DFT results

With EAM (force field), we obtain for FePd5 in Cm, #8 a G_VRH of 52.44 GPa, a Young's modulus (Voigt–Reuss–Hill average) of 144.1 GPa, a highest Gamma-point phonon wavenumber of the calculated cell of 217.4 cm^-1, a Poisson's ratio (Voigt–Reuss–Hill average) of 0.374, a vL (polycrystal) of 4.789 km/s and an aggregate shear-wave velocity VS of 2.149 km/s. With GGA-PBE, we obtain for a neutral O vacancy (site 3 of 4) in Y2TaNbO8 in P2 (24-atom cell, from the pure elements) a formation enthalpy of 6.44 eV. With GGA-PBEsol, we obtain for the (110) facet of rocksalt KF (film 5.6 angstroms in thickness) a surface energy γ of 0.45 J/m². With GGA-PBEsol, we obtain for the (110) surface of double perovskite Cs2AgInF6 in Fm-3m (9.6 Å film) a surface energy γ of 0.30 J/m². With PBE+rVV10L, we obtain for Sc2O3 in R-3c, #167 a volume per atom of 11.8 Å^3/atom. In experiments on Sc2O3 (Ia-3), the volume is 11.96 Å³/atom (diffraction). With r2SCAN+rVV10, we obtain for a two-dimensional structure of W2MoS4Se2 in Cm, #8 (2-layer slab) (remark: doubtful) an ionisation energy of 5.78 eV. Calculations on a Pb dopant on a Ga site (Pb_Ga) (site 1 of 3) in GaBN2 in P3m1, #156 (1 out of 12) with LDA (remark: doubtful: it includes the strain energy of another functional's geometry) yield a substitution energy E_sub of 6.16 eV. Calculations on the (100) surface of LaIrSi3 in I4mm (4.3 Å film) with PET-OMat-S (machine-learned potential) yield a surface energy γ of 1.24 J/m². Calculations on Hf2ZrCN2 in I4mm, #107 with GGA-PBEsol yield an a of 3.212 angstrom, a c-axis lattice parameter of 13.71 angstrom, a theoretical density of 11.46 g/cm^3, a mean NN distance of 2.258 angstrom and a shortest interatomic distance of 2.229 angstrom. With AM05, we obtain for Ni2MnGa in I4/mmm a net spin moment of 1.03 μB per atom. In the lab, Ni2MnGa (phase not stated) shows a saturation moment per atom of 1.04 μB (ground-state moment). Calculations on a neutral Mo vacancy (site 1 of 4) in W3Mo5 in Pmmm (32-atom cell, W-rich) with r²SCAN (remark: doubtful: it includes the strain energy of another functional's geometry) yield a formation enthalpy of 3.36 eV. Calculations on BiYO3 in P3m1 with SevenNet-0 (machine-learned potential) yield a volume per atom of 14.9 Å^3/atom. Calculations on Y2Sc2AlN5 in Cm, #8 with GGA-PBEsol yield a mean bond length at the Sc site for 6-fold coordination of 2.277 angstrom. Calculations on Mg2MnB6 in C2/m, #12 with GGA-PBEsol yield a net spin moment of 0.26 μB per atom. With GGA-PBE, we obtain for the (100) facet of MgSiO3 in C2/m, #12 (film 15.5 angstroms in thickness) an electron affinity (EA) of 3.20 eV. Calculations on a sheet of BiSbSe3 in R3m (2 layers) with PBE+D3(BJ) (remark: doubtful) yield an electron affinity (EA) of 4.97 eV. With GGA-PBE, we obtain for a neutral Te antisite on the Zn site (Te_Zn) in ordered Cd0.75Zn0.25Te0.5Se0.5 in Cmm2, #35 (pure-element reservoirs, 32-atom supercell) a formation enthalpy of 2.69 eV. With rigid-ion Morse (force field), we obtain for SnGeSi4O12 in C2, #5 an aggregate shear-wave velocity VS of 2.700 km/s and an elastic Debye temperature θD of 365.4 K. With SevenNet-l3i5 (machine-learned potential), we obtain for the (11-20) facet of ordered In0.5Ga0.5Sb in P3m1, #156 (film 4.4 angstroms in thickness) a surface energy γ of 0.29 J/m². Calculations on ordered ZnTe0.5Se0.5 in P-4m2, #115 with PET-MAD-S 1.6 (machine-learned potential) yield a volume per atom of 25.6 Å^3/atom. Calculations on the (010) surface of SnGe2STe2 in Cm (4.2 Å film) with GGA-PBE yield an ionisation energy of 4.86 eV. Calculations on the (11-20) facet of Nb2CN in P3m1, #156 (film 6.5 angstroms in thickness) with GGA-PBEsol yield a density of states N(E) averaged over approximately EF ± 0.2 eV of 0.561 states/eV per atom. Calculations on WMoN2 in P63/mmc with GGA-PBEsol yield an a of 2.828 angstrom and a c-axis lattice parameter of 11.42 angstrom. With GGA-PBEsol, we obtain for a neutral vacancy on the F sublattice (V_F) in K2NaAlF6 in Fm-3m, #225 (40 atoms per supercell) a calculated largest spacing between adjacent energy levels near the Fermi level of 5.137 eV and a calculated HOMO-LUMO gap of 0.971 eV.